formula  space group  case  method  result  measured
cubic perovskite NaMoO₃  -  thickness: 50  FDTD  share of daylight passed 73.2 %; share of sunlight's power passed 43.9 %; selectivity 1.67  -
cubic BeTe  F-43m  -  r2SCAN meta-GGA  electron effective mass 0.38 m_e  -
wurtzite ZnS  -  -  RPA  energy of the magnesium compound's zinc blende above its rock salt by the RPA 70 meV per formula unit  -
rhombohedral CsGeBr₃  R3m  -  r2SCAN meta-GGA  formation energy -1.24 eV/atom  -
rhombohedral La2NiMnO6  R-3  -  UppASD  Curie temperature by spin Monte Carlo 397 K  La2NiMnO6 (phase not stated): Curie temperature 285 K (quenched from 1000 C)
rhombohedral SrLaNiFeO₆  R3  -  r2SCAN meta-GGA  formation energy -2.39 eV/atom  -
wurtzite ZnO  -  -  QSGW with the vertex  band gap by QSGW with the vertex 4.05 eV; least direct gap by QSGW with the vertex 4.05 eV  band gap 3.3 eV (298 K), band gap 3.37 eV (powder, 10 K, photoluminescence)
cubic perovskite SrNbO3  Pm-3m  thickness: 50  FDTD  share of daylight passed 76.1 %; share of sunlight's power passed 44.4 %; selectivity 1.71  -